Simulation summary

At the TPSS level, cubic CaSiO3 perovskite (space group Pm-3m) (-2.25% biaxial strain in the (001) plane, other dimensions held) shows an electron effective mass of 0.49 electron masses.

At the HSE06+D3(BJ) level, LaBiH2I4 (space group #12) shows an electron effective mass of 0.52 electron masses.

At the r²SCAN+D3(BJ) level, hydrogen bromide phase III shows an electron effective mass of 0.39 electron masses.

At the r2SCAN meta-GGA level, K3TaSeTe3 (space group #160) (-0.5% uniaxial strain parallel to [0001]) shows an electron effective mass of 1.00 electron masses.

At the DFT (PBEsol) level, Mg2BeCd2HgS6 (space group #6) shows an electron effective mass of 0.19 electron masses.

According to DFT (PBEsol), monoclinic aluminum niobate (+1.6% uniaxial strain parallel to [010]) (remark: doubtful) has an electron effective mass of 1.26 electron masses.

According to HSE06 hybrid DFT, strontium metatantalate (SrTa2O6) (space group #162) (under biaxial strain of +1.2% in the (10-10) plane) (remark: doubtful) has an electron effective mass of 1.44 electron masses.

According to r²SCAN+D3(BJ), HfZrPdS6 (space group #1) (under biaxial strain of +1% in the (010) plane) has an electron effective mass of 0.44 electron masses.

According to r2SCAN meta-GGA, Be3CdHg3S7 (space group #160) (+0.5% uniaxial strain parallel to [0001]) has an electron effective mass of 0.15 electron masses.

At the r2SCAN meta-GGA level, tin disulfide (SnS2) (space group #166) (P = 4 GPa) shows an electron effective mass of 0.38 electron masses.

According to r²SCAN+D3(BJ), C6Br6 (space group #14) has an electron effective mass of 0.64 electron masses.

According to GLLB-SC, ordered Ga0.5Al0.5P (space group #156) (under biaxial strain of -1% in the (0001) plane) has an electron effective mass of 0.29 electron masses.

At the r²SCAN+D4 level, ordered GaSe0.625S0.375 (space group #156) shows an electron effective mass of 0.23 electron masses.

According to DFT-LDA, In2H2FBr3 (space group #156) (remark: doubtful) has an electron effective mass of 0.51 electron masses.

At the optB88-vdW level, CsRbCaFeH6 (space group #156) shows an electron effective mass of 0.65 electron masses.

According to TASK, WTe2 (space group P-6m2) (-1% biaxial strain in the (0001) plane) (remark: doubtful) has an electron effective mass of 0.48 electron masses.

According to r2SCAN meta-GGA, Ga3N2P (space group #36) has an electron effective mass of 0.16 electron masses.

At the MGGAC level, rhombohedral perovskite lanthanum aluminate (+1.2% shear deformation between [1-100] and [11-20]) shows an electron effective mass of 0.61 electron masses.

At the DFT (PBEsol) level, KRbCd2Sb2Cl12 (space group #5) (remark: doubtful) shows an electron effective mass of 1.05 electron masses.

At the r2SCAN meta-GGA level, MgSiO3 (space group P21/c) (+2% biaxial strain in the (100) plane) shows an electron effective mass of 0.44 electron masses.

At the r2SCAN meta-GGA level, barium magnesium tantalate (Ba3MgTa2O9) (space group #164) (P = 3 GPa) shows an electron effective mass of 0.72 electron masses.

At the HSE06+D3 level, ordered GaTe0.25S0.75 (space group #6) shows an electron effective mass of 0.24 electron masses.

According to DFT (PBEsol), CaSn2O5 (space group #15) has an electron effective mass of 0.29 electron masses.

At the WC level, zincblende magnesium telluride shows an electron effective mass of 0.16 electron masses.

According to r²SCAN+D3(BJ), HfZr2PtSe8 (space group P2/m) (remark: doubtful) has an electron effective mass of 0.54 electron masses.

According to r²SCAN+D3(BJ), Al6Se5S (space group #156) (P = 1 GPa) has an electron effective mass of 0.45 electron masses.

In experiments on InP (P63mc), the electron mass is 0.078 m_e (nanostructure, along c, magneto-photoluminescence up to 29 T). At the HSE06 hybrid DFT level, wurtzite indium phosphide (+1.5% shear deformation between [0001] and [1-100]) shows an electron effective mass of 0.09 electron masses.

At the AM05+U level, CuCoRhF6 (space group P312) (remark: doubtful) shows an electron effective mass of 2.49 electron masses.

At the r2SCAN meta-GGA level, magnesium hexafluorostannate (MgSnF6) (space group #163) shows an electron effective mass of 0.64 electron masses.

At the DFT (PBEsol) level, cubic perovskite cesium lead bromide ([110] axis strained by +1%, remaining dimensions unchanged) (remark: doubtful: the result may have an error that comes from the set-up or the analysis) shows an electron effective mass of 0.21 electron masses.

According to rev-vdW-DF2, Ge2S3H2 (space group R-3) (+1.5% biaxial strain in the (0001) plane) has an electron effective mass of 0.76 electron masses.

At the HSEsol level, Sr3TiGeO7 (space group #107) shows an electron effective mass of 0.58 electron masses.